## Ni$_{7}$Pt [No. 187]
MACE-MPA-0 (machine-learned potential) results
bulk modulus B: 207 GPa

## Zn$_{5}$MgSe$_{6}$ [No. 155]
r²SCAN results
CBM effective mass: 0.16 m_0

## CoCdO$_{2}$ [No. 129]
GGA-PBEsol results
remark: not the ground state
DOS within ~0.2 eV of E$_{F}$: 0.751 states/eV per atom
spin polarization ratio near the Fermi energy: -95.27 %
largest atomic spin magnetic moment: 2.422 μB

## Cd2InSbO6 [R3]
optPBE-vdW results
computed electronic band gap: 0.6 eV

## MnCo2Fe9 [P4/mmm]
HSE03 results
remark: doubtful: the cell isn't fully relaxed
net magnetization: 2.9 μ_B/atom

## Tl$_{2}$Fe$_{3}$Ti [No. 123]
PBEsol+SOC results
remark: doubtful
net magnetization: 1.0 μ_B/atom

## ordered CaMg$_{0.5}$Cd$_{1.5}$Ag$_{2}$ [No. 115]
HSE results
ΔE$_{f}$: -0.2 eV/atom

## C10H22Cl4Se2Sn [C2/c], at 0.5 GPa
HSE06+D3 results
longest Cl–neighbour distance in the first coordination sphere: 3.261 angstrom
relative change in volume ΔV/V$_{0}$: -5.581 %

## C20Cl14N4 [P-1], at 3 GPa
rVV10 results
orientationally averaged effective hole mass (harmonic average): 3.538 m_0

## Pd$_{3}$Ge$_{4}$ [No. 12]
GGA-PBEsol results
DOS within ~0.2 eV of E$_{F}$: 0.331 states/eV per atom

## MnCsI$_{3}$ [No. 221]
r²SCAN results
largest atomic spin magnetic moment: 4.435 μB
measured: MnCsI3 (P63/mmc): ordered moment 3.7 μB (powder, for Mn, neutron diffraction)

## Bi$_{2}$GeO$_{5}$ [No. 36], +2% biaxial strain in the (100) plane
DD-r2SCANH results
computed electronic band gap: 4.1 eV
measured: Bi2GeO5 (orthorhombic, Cmc21): optical gap 3.35 eV (powder, nanostructure, from absorption edge near 370 nm, nanosheet microflowers, UV-vis diffuse reflectance)

## Ag4Be2GeS8Si [#38]
PET-MAD-S 1.6 (machine-learned potential) results
ΔE$_{f}$: -0.6 eV/atom

## MnWCaP2 [I-4m2], -1% uniaxial deformation along [100]
MVS results
DOS within ~0.2 eV of E$_{F}$: 0.482 states/eV per atom
spin polarization ratio near the Fermi energy: -15.60 %
largest atomic spin magnetic moment: 3.128 μB

## murdochite-type MnMg$_{6}$O$_{8}$, -1% uniaxial strain along [001]
HSE results
computed electronic band gap: 4.2 eV

## Sc3O [P6322], +1.5% biaxial strain in the (0001) plane, other dimensions held
HSE results
DOS within ~0.2 eV of E$_{F}$: 0.608 states/eV per atom